According to PBE, marcasite-type ruthenium diarsenide (biaxial ε_∥ = +2%, (001) plane) (remark: without LO-TO splitting) has a highest zone-center phonon frequency of 275 cm⁻¹.
At the PBE level, ordered AlP0.5Sb0.5 (space group R3m, #160) (+1% (0001) biaxial strain, out-of-plane dimension fixed) (remark: without LO-TO splitting) shows a highest zone-center phonon frequency of 398 cm⁻¹.
According to PBEsol, WC-type MoN (space group P-6m2) (remark: without LO-TO splitting) has a highest zone-center phonon frequency of 514 cm⁻¹.
At the MACE-MPA-0 (machine-learned potential) level, ordered Sc0.25Ga0.5Al0.25N (space group P4mm, #99) (remark: without LO-TO splitting) shows a highest zone-center phonon frequency of 697 cm⁻¹.
According to PBEsol, ordered Ga0.25Al0.75N (space group Pm, #6) (biaxial ε_∥ = -2%, (010) plane) (remark: without LO-TO splitting) has a highest zone-center phonon frequency of 746 cm⁻¹.
At the PBE level, InYN2 (space group R-3m, #166) (remark: without LO-TO splitting) shows a highest zone-center phonon frequency of 555 cm⁻¹.
At the bond-order (force field) level, CdZnTe2 (space group P3m1) (+3% biaxial strain in the (0001) plane, other dimensions held) (remark: without LO-TO splitting) shows a highest zone-center phonon frequency of 213 cm⁻¹.
At the PBEsol level, Al4Sr (space group I4/mmm, #139) (remark: without LO-TO splitting) shows a highest zone-center phonon frequency of 372 cm⁻¹.
According to SevenNet-l3i5 (machine-learned potential), ordered Ge0.875Sn0.125 (space group P3m1, #156) (+3% (0001) biaxial strain, out-of-plane dimension fixed) (remark: without LO-TO splitting) has a highest zone-center phonon frequency of 217 cm⁻¹. Experimentally, Ge0.875Sn0.125 (alloy, diamond cubic, biaxially strained, Fd-3m) has a highest zone-centre phonon of 295 cm⁻¹ (film, 125 K, Raman spectroscopy).
According to PBE, CoIrSi2 (space group P2_1, #4) (remark: without LO-TO splitting) has a highest zone-center phonon frequency of 403 cm⁻¹.
According to PW91, TiSi (titanium monosilicide) (space group Fm-3m, #225) (remark: without LO-TO splitting) has a highest zone-center phonon frequency of 387 cm⁻¹.
At the MEAM (force field) level, L12 Ni3Pt (pressurized to 6 GPa) (remark: without LO-TO splitting) shows a highest zone-center phonon frequency of 294 cm⁻¹.
At the optB88-vdW level, zinc-blende InP (space group F-43m) (-2.25% uniaxial strain along [110], other dimensions held) (remark: without LO-TO splitting) shows a highest zone-center phonon frequency of 296 cm⁻¹. When unstrained InP (zinc blende (B3), F-43m) is measured, the highest zone-centre phonon is 306.9 cm⁻¹ (confocal micro-Raman).
At the MACE-MPA-0 (machine-learned potential) level, Rb2SiBrI5 (space group I4mm, #107) (remark: without LO-TO splitting) shows a highest zone-center phonon frequency of 270 cm⁻¹.
According to PET-OMAD-S (machine-learned potential), δ-niobium nitride (remark: without LO-TO splitting) has a highest zone-center phonon frequency of 442 cm⁻¹.
According to r2SCAN, BiCa4As (space group I4mm, #107) (pressurized to 2 GPa) (remark: without LO-TO splitting) has a highest zone-center phonon frequency of 240 cm⁻¹.
According to r2SCAN, ordered Mg0.75Zn0.25O (space group Pm-3m, #221) (pressurized to 10 GPa) (remark: without LO-TO splitting) has a highest zone-center phonon frequency of 571 cm⁻¹.
At the PBEsol level, NaH (sodium hydride) (space group Fm-3m, #225) (remark: without LO-TO splitting) shows a highest zone-center phonon frequency of 527 cm⁻¹. As measured, it has a highest zone-centre phonon of 500.3 cm⁻¹ (powder, zone-centre TO phonon).
According to PBE, wurtzite boron phosphide (biaxial ε_∥ = -1%, (0001) plane) (remark: without LO-TO splitting) has a highest zone-center phonon frequency of 816 cm⁻¹. In the lab, unstrained BP (zinc blende, F-43m) shows a highest zone-centre phonon of 794 cm⁻¹ (300 K, Raman scattering).
According to GFN1-xTB (tight binding), SnGe3 (space group P63mc) (-1% biaxial strain in the (0001) plane) (remark: without LO-TO splitting) has a highest zone-center phonon frequency of 238 cm⁻¹.
At the PET-OMAD-S (machine-learned potential) level, Al5NP2As2 (space group R3m, #160) (remark: without LO-TO splitting) shows a highest zone-center phonon frequency of 683 cm⁻¹.
At the SevenNet-0 (machine-learned potential) level, InGaScAs3 (space group P3m1) (remark: without LO-TO splitting) shows a highest zone-center phonon frequency of 256 cm⁻¹.
At the PBEsol level, AgBF4 (silver tetrafluoroborate) (space group Cmcm, #63) (remark: without LO-TO splitting) shows a highest zone-center phonon frequency of 1049 cm⁻¹.
According to MACE-MPA-0 (machine-learned potential), 2H-gallium phosphide (remark: without LO-TO splitting) has a highest zone-center phonon frequency of 349 cm⁻¹. Experimentally, GaP (F-43m) has a highest zone-centre phonon of 364.8 cm⁻¹ (far-infrared ellipsometry).
According to PBE+D3, ordered CdSe0.5Te0.5 (space group P3m1, #156) (biaxial ε_∥ = +1.5%, (0001) plane) (remark: without LO-TO splitting) has a highest zone-center phonon frequency of 172 cm⁻¹.
According to SevenNet-0 (machine-learned potential), BaAlGaO3H2 (space group P-62c) (remark: without LO-TO splitting) has a highest zone-center phonon frequency of 1144 cm⁻¹.
At the SevenNet-l3i5 (machine-learned potential) level, SrHfP2 (space group R-3m) (at 1 GPa) (remark: without LO-TO splitting) shows a highest zone-center phonon frequency of 306 cm⁻¹.
According to RPBE, gallium-I (biaxial ε_∥ = -2.4%, (001) plane) (remark: without LO-TO splitting) has a highest zone-center phonon frequency of 223 cm⁻¹. In the lab, unstrained Ga (Cmce) shows a highest zone-centre phonon of 246 cm⁻¹ (Raman scattering).
According to MACE-MPA-0 (machine-learned potential), ReMoSr2O6 (space group Fm-3m, #225) (remark: without LO-TO splitting) has a highest zone-center phonon frequency of 785 cm⁻¹.
At the SevenNet-0+D3(BJ) (machine-learned potential) level, SnTiN2Cl2 (space group Pmm2) (remark: without LO-TO splitting) shows a highest zone-center phonon frequency of 705 cm⁻¹.
According to PET-OMat-S (machine-learned potential), Ga2S3 (gallium(III) sulfide) (space group R-3c, #167) (remark: without LO-TO splitting) has a highest zone-center phonon frequency of 342 cm⁻¹. As measured, Ga2S3 (Cc) has a highest zone-centre phonon of 411 cm⁻¹ (powder, infrared spectroscopy).
At the PBEsol level, Ta2O5 (tantalum pentoxide) (space group Cmmm, #65) (remark: without LO-TO splitting) shows a highest zone-center phonon frequency of 849 cm⁻¹.